Computed values

When cubic VFeSb (+1% uniaxial deformation along [001]) is calculated with PET-OMat-S (machine-learned potential), the volume is 16.2 Å³/atom.
We ran SG4 on PdGe2 (space group Pnnm) and found that its density of states within about 0.2 eV of the Fermi level is 0.336 states/eV per atom.
We ran r²SCAN+rVV10 on Sc2SeSCl2 (space group Pmm2) and found that its energy of mixing from ScSCl and ScSeCl in the Pmmn structure is 9.543 meV/atom.
We ran PBEsol on BeCuAgGeTe4 (space group I-4) and found that its lowest optical phonon at the zone centre (negative if imaginary) is 45.63 cm⁻¹.
When D022 TaNi3 (space group I4/mmm) is calculated with LAK, the volume is 12.6 Å³/atom. In experiments on it, the volume is 12.26 Å³/atom (diffraction).
When Rh2Sn3Si (space group Fmm2) is calculated with PBEsol+DMFT, the largest lasting moment of a d shell in the paramagnet is 0.033 μB, the largest instantaneous moment of a d shell is 1.159 μB and the mass enhancement of the quasiparticles is 1.053.
When NiWF6 (space group R-3) is calculated with PET-OMat-S (machine-learned potential), the volume is 14.3 Å³/atom.
When L12 CrPt3 (space group Pm-3m) (+0.75% biaxial strain in the (001) plane) is calculated with BEEF-vdW, the lowest optical phonon at the zone centre (negative if imaginary) is 108.7 cm⁻¹.
We ran PBEsol on Pb2CdSnTe4 (space group R3m) (-1% uniaxial deformation along [0001]) and found that its energy relative to the unstrained cell is 0.370 meV/atom and its uniaxial stress, positive in tension is -0.377 GPa.
When purple plague (AuAl2) is calculated with LDA, the volume is 17.7 Å³/atom. Measurements on it find a volume of 18.00 Å³/atom (diffraction).
We ran HISS on L12 Ni3Pd (space group Pm-3m) (remark: without LO-TO splitting) and found that its highest zone-center phonon frequency is 233 cm-1.
We ran vdW-DF-C09 on BaSrZnMoO6 (space group F-43m) (remark: without LO-TO splitting) and found that its highest zone-center phonon frequency is 812 cm-1.
When Bi2VSbO8 (space group I-4) (under an applied pressure of 5 GPa) is calculated with HSE06, the theoretical band gap is 3.57 eV.
We ran LDA on Y2Ti2GeSi (space group P4mm) and found that its volume is 19.6 Å³/atom.
When PbBeZn2S4 (space group P3m1) is calculated with r2SCAN, the formation energy is -0.82 eV/atom.
We ran PET-MAD-S 1.6+D3(BJ) (machine-learned potential) on Sn2PAs (space group R3m) and found that its volume is 31.5 Å³/atom.
We ran HSE06 on MgTi2Ir3 (space group P4/mmm) and found that its formation energy is -0.94 eV/atom.
We ran HSE06 on B2 VRu (space group Pm-3m) (+2% biaxial strain in the (110) plane) and found that its volume is 13.3 Å³/atom. Experiment gives unstrained VRu (Pm-3m) a volume of 13.50 Å³/atom (diffraction).
We ran LDA on Tl2SBr6 (space group Fm-3m) and found that its Poisson's ratio (Hill average) is 0.315, its longitudinal speed of sound in a polycrystal is 2.681 km/s, its transverse speed of sound in a polycrystal is 1.394 km/s and its elastic Debye temperature is 155.5 K.
When BaMgS2O8 (space group R-3) is calculated with LDA (remark: doubtful: it includes the strain energy of another functional's geometry), the formation energy is -2.50 eV/atom.
We ran PET-MAD-S 1.6 (machine-learned potential) on B4N3P (space group Cm) (-1% isotropic strain within the (001) plane) and found that its volume is 7.2 Å³/atom.
We ran rev-vdW-DF2 on WRuAg2 (space group Amm2) and found that its volume is 16.0 Å³/atom.
We ran HSE06 on LaNiSi (space group I41md) and found that its theoretical band gap is 0.00 eV. Experimentally, it has a band gap of 0 eV (a metal, no gap).
When TiCu3Al2 (space group P4/mmm) is calculated with PBEsol (remark: without LO-TO splitting), the highest zone-center phonon frequency is 297 cm-1.